Computed values

Formula	Space group	Case	Theory	Remark	Result	experiment
orthorhombic PtGeTe (010) surface	Pca21	6.3 Å slab	r2SCAN meta-GGA	-	surface energy 0.48 J/m²	-
In7AlPSb7	Pm	-	DFT (PBEsol)	-	lattice constant a 6.656 Å; lattice constant b 5.575 Å; lattice constant c 11.03 Å; β of the conventional cell 92.44 °	-
GeSi3	I-42d	(110) surface, 11.6 Å film, hydrogen-capped	LAK	-	electron affinity 3.25 eV	-
orthorhombic ordered RuCl2.5I0.5	Amm2	V_Cl^× center (site 2 of 3), 32 atoms per supercell	rVV10	-	density of states within about 0.4 eV of the Fermi level 0.791 states/eV per atom	-
cubic MoAl12	Im-3	Al_Mo^× center, 52 atoms per supercell	DFT (PBEsol)	-	density of states within about 0.4 eV of the Fermi level 0.316 states/eV per atom	-
orthorhombic ScIrAl2	Cmcm	-	DFT (PBEsol)	-	formation energy -0.82 eV per atom	-
cubic MgCu4In	F-43m	Al_In center, 1/4 substitution	DFT-LDA	-	density of states within about 0.4 eV of the Fermi level 0.387 states/eV per atom	-
trigonal PtSbSe	P3m1	Mo_Sb center, 1/9 substitution	r2SCAN meta-GGA	-	substitution energy 1.40 eV	-
orthorhombic Pb2SBr2	Cmcm	-	rev-vdW-DF2	-	hole mass (harmonic mean over directions) 0.845 m_e	-
trigonal Cd2HgS3	P3m1	Hg_Cd^× center (site 2 of 2), pure-element reservoirs, 24-atom supercell	DFT (PBEsol)	-	formation energy 0.90 eV	-
anti-ThCr2Si2-type La2BiO2	-	La-site vanadium, 1/10 substitution	r2SCAN meta-GGA	-	lattice constant a 4.021 Å; lattice constant c 14.21 Å; mean distance from the doped site to its 4 nearest neighbours 1.974 Å; change in volume per atom -2.886 %	-
monoclinic Tl2TiCl2Br4 (001) surface	C2/m	11.7 Å slab	DFT (PBEsol)	-	surface energy 0.06 J/m²	-
Pd4CuSn	C2/m	(010) surface, 8.6 Å film	r2SCAN meta-GGA	-	density of states within about 0.2 eV of the Fermi level 0.399 states/eV per atom	-
Sr2CaPt7Si2	C2/m	neutral Sr vacancy, 36-atom cell	DFT (PBEsol)	-	density of states within about 0.4 eV of the Fermi level 0.345 states/eV per atom	-
tetragonal Hf4NiSn (101) surface	P4/mcc	6.3 Å slab	r²SCAN+rVV10	-	surface energy 1.93 J/m²	-
Mg4Zn3Cd3Se8Te2	Cm	-	r2SCAN meta-GGA	doubtful: it includes the strain energy of another functional's geometry	formation energy -0.95 eV per atom	-
L21 HfCu2Al	-	V_Cu^× center, 32 atoms per supercell	optB88-vdW	-	density of states within about 0.4 eV of the Fermi level 0.292 states/eV per atom	-
tetragonal AuAgCu2	P4/mmm	V_Cu^× center, pure-element reservoirs, 32-atom supercell	PET-OMAD-S (machine-learned potential)	-	formation energy 0.68 eV	-
tetragonal BeCdGe2P4	I-4	Cu_Cd center, 1/5 substitution	r2SCAN meta-GGA	-	substitution energy 0.42 eV	-
chalcopyrite CdSiAs2	-	Mn_Cd center, 1/8 substitution	HSE06 hybrid DFT	-	computed widest gap near the Fermi level 1.452 eV; computed gap between filled and empty levels 1.452 eV; net spin moment of the cell 5 μB; largest spin moment on one atom 4.490 μB	undoped CdSiAs2 (I-42d): band gap = 1.6 eV
hexagonal RhAl3 (0001) surface	P63/mmc	15.5 Å slab	WC	doubtful: it includes the strain energy of another functional's geometry	surface energy 1.54 J/m²	-
orthorhombic Mo4Ni3	Cmmm	Pb_Mo center (15-fold site), 1/16 substitution	HSE06 hybrid DFT	-	density of states within about 0.4 eV of the Fermi level 0.739 states/eV per atom	-
monoclinic ZrTe3	P21/m	sheet, N = 3 layers	rVV10	-	density of states within about 0.2 eV of the Fermi level 0.327 states/eV per atom	-
hexagonal V5P3N	P63/mcm	-	r2SCAN meta-GGA	-	lattice constant a 6.828 Å; lattice constant c 5.066 Å	a = 6.88, c = 4.771 Å (filled Mn5Si3 type)
SrYZn2Ga2	P-3m1	(11-20) surface, 4.4 Å film	r2SCAN meta-GGA	doubtful	density of states within about 0.2 eV of the Fermi level 0.621 states/eV per atom	-
orthorhombic NaCuF3 (001) surface	Pnma	10.7 Å slab	HSE06 hybrid DFT	doubtful: two programs disagree under PBEsol	magnetic moment 0.20 μB per atom	-
Zn2Ti3O8	C2/m	Sb substituting for Zn, 1 in 4	r²SCAN+D3(BJ)-ATM	-	substitution energy 2.43 eV	-
rhombohedral SnSbAs2	R3m	Pb_Sb center, 1/7 substitution	DFT-LDA	doubtful: it includes the strain energy of another functional's geometry	substitution energy -0.08 eV	-
trigonal MoN	P3m1	Sc_Mo center, 1/18 substitution	OFR2	-	density of states within about 0.4 eV of the Fermi level 0.529 states/eV per atom	-
monoclinic Zn3Ta2O8	C2/c	-	GW (G0W0@r²SCAN)	-	computed widest gap near the Fermi level 5.556 eV; computed gap between filled and empty levels 5.556 eV	band gap = 4.5 eV (powder, UV-Vis diffuse reflectance)
tetragonal HfPtNiZn	I-4m2	Sc_Hf center, 1/8 substitution	r2SCAN meta-GGA	-	lattice constant a 3.964 Å; lattice constant c 7.530 Å; mean distance from the doped site to its 12 nearest neighbours 2.759 Å; change in volume per atom -0.309 %	-
orthorhombic NbVW	Imma	Vac_V^× center, pure-element reservoirs, 36-atom supercell	SevenNet-l3i5 (machine-learned potential)	-	formation energy 2.11 eV	-